Computed values

rigid-ion Morse (force field) run on tetragonal TiCaO3 perovskite finished: volume = 11.3 Å³/atom [experiment: volume = 11.76 Å³/atom (298 K, diffraction)]
DFT (r2SCAN) run on monoclinic Ge3Se4 in C2/m, (010) plane strained biaxially by +0.8% finished: volume = 23.2 Å³/atom
DFT (r2SCAN) run on tetragonal Cu5AgMo2Ti2 in P4mm finished: volume = 14.1 Å³/atom
BLYP run on tetragonal Rh4Co in I4/m, in the unit cell of IrRh4 finished: net magnetization = 0.56 μB per atom
DFT-PBEsol run on monoclinic Co3Mn5B8 in Cm finished: ΔEf = -0.48 eV/atom
r2SCAN+rVV10 run on triclinic C6H14Fe2N4O4Te2 in P-1 finished: theoretical direct gap Eg,dir = 1.567 eV
hybrid DFT (HSE06) run on trigonal Zn5CdSe4Te2 in P31m, (0001) plane strained biaxially by +0.8% finished: theoretical band gap Eg = 1.88 eV
PET-OMat-S (machine-learned potential) run on orthorhombic Ni3Cu3V2 in Pmmm, uniaxial strain ε = +2.4% along [010] (remark: doubtful: it relaxed to a cell whose proportions differ from the given one's by over 8%) finished: E_strained − E_unstrained = 1.377 meV atom⁻¹, tension-positive uniaxial stress = 1.432 GPa